Calculations on Pd6GeSi2 (space group P-62m) with PBEsol yield a heat of formation of -0.7 eV per atom. With LDA, we obtain for MoVSe4 (space group P-6m2) a magnetic moment per atom of 0.1 μB per atom. With AM05, we obtain for NiAl2 (space group P-3m1) (+1% biaxial strain in the (0001) plane) (remark: doubtful) an average Fermi velocity of 5.776 10⁵ m/s. With RPBE, we obtain for CoFe2O4 (space group Fd-3m) a magnetic moment per atom of 0.7 μB per atom. As measured, it has a saturation moment per atom of 0.529 μB (inverse spinel, extrapolated to 0 K). With HSE06@PBE, we obtain for monoclinic H2CdO2 (uniaxially strained by +2% along [100], zero transverse strain) a theoretical minimum direct band gap of 3.293 eV. With PBE+D3(BJ), we obtain for Sb4SSe2Te3 (space group Cm) (-2% biaxial strain in the (001) plane) a strain energy per atom of 5.013 meV per atom and an avg. in-plane stress (+ = tension) of -1.442 GPa. With HSE06@PBE, we obtain for ordered InP0.8As0.2 (space group Imm2) a theoretical band-gap energy of 0.8 eV. With LDA, we obtain for MnB2 (space group P6/mmm) (+1.5% isotropic strain within the (0001) plane) a magnetic moment per atom of 0.0 μB per atom. In experiments on unstrained MnB2 (AlB2 type, P6/mmm), the saturation moment per atom is 0.0833 μB (bulk magnetic measurements). With PBEsol, we obtain for Ag2PbSnTe4 (space group I-4) a heat of formation of -0.1 eV per atom. Calculations on arsenopyrite FeAsS (-4.5% isotropic strain within the (100) plane) with RPBE (remark: doubtful) yield a directionally averaged hole effective mass (harmonic mean) of 0.966 mₑ. Calculations on LiOsSi2O6 (space group Fm-3m) with r²SCAN yield a density of electronic states g(E) within roughly 0.2 eV on either side of the Fermi level of 0.280 states/eV per atom. Calculations on WZ AlAs with PBE (remark: without LO-TO splitting) yield a highest optical phonon frequency at Γ of 349 cm^-1. Experimentally, AlAs (zinc blende, F-43m) has a highest zone-centre phonon of 363 cm⁻¹ (Raman). Calculations on Na3AsSe4 (space group P-421c) (+0.75% isotropic strain within the (001) plane) with PBEsol yield a directionally averaged hole effective mass (harmonic mean) of 0.724 mₑ, a strain energy per atom of 0.137 meV per atom and an avg. in-plane stress (+ = tension) of 0.293 GPa. Calculations on Pb2ScNbO6 (space group Amm2) with PBEsol yield an incompressibility of 108 GPa. Calculations on corundum-type In2O3 (space group R-3c) (-0.5% biaxial strain in the (10-10) plane) with SevenNet-0 (machine-learned potential) yield a strain energy per atom of 0.420 meV per atom and an avg. in-plane stress (+ = tension) of -1.014 GPa. Calculations on Mg2LaTe3F (space group P-6m2) (+2.4% isotropic strain within the (0001) plane) with PBEsol yield a lowest zone-centre optic mode frequency (negative when imaginary) of 62.10 cm^-1. Calculations on Ba3SrBi2 (space group Immm) (-1.5% biaxial strain in the (010) plane) with PBE yield a longest Ba bond length in the first coordination shell of 4.635 angstrom and a lattice strain perpendicular to the (010) planes of 0.989 %. With GFN1-xTB (tight binding), we obtain for ordered Sn0.25Si0.75 (space group P-3m1) (-0.5% isotropic strain within the (10-10) plane) an average volume per atom of 24 A^3/atom. Calculations on NbMoCN (space group P3m1) (+1.2% isotropic strain within the (0001) plane) with WC yield a density of electronic states g(E) within roughly 0.2 eV on either side of the Fermi level of 0.356 states/eV per atom. With PBE, we obtain for cubic perovskite SrNbO3 (space group Pm-3m) (+1% (001) biaxial strain, out-of-plane dimension fixed) an average distance from each atom to its closest neighbor of 2.210 angstrom, a smallest first-neighbour distance of strontium of 2.886 angstrom and a longest Sr bond length in the first coordination shell of 2.901 angstrom. With PET-OMat-S (machine-learned potential), we obtain for SnPb3 (space group P3m1) (at 0.5 GPa) an average volume per atom of 41 A^3/atom. Calculations on W2MoN3 (space group P-6m2) (-2% isotropic strain within the (0001) plane) with PBEsol yield a density of electronic states g(E) within roughly 0.2 eV on either side of the Fermi level of 0.497 states/eV per atom, a strain energy per atom of 18.87 meV per atom and an avg. in-plane stress (+ = tension) of -15.33 GPa. With PBE, we obtain for Cu3Sn (space group P63/mmc) (at a pressure of 3 GPa) (remark: doubtful: the k-mesh, or the interpolation on it, may be too coarse) a density of electronic states g(E) within roughly 0.2 eV on either side of the Fermi level of 0.293 states/eV per atom. Calculations on SnWO5 (space group I4mm) with LDA (remark: doubtful: it includes the strain energy of another functional's geometry) yield a heat of formation of -2.0 eV per atom.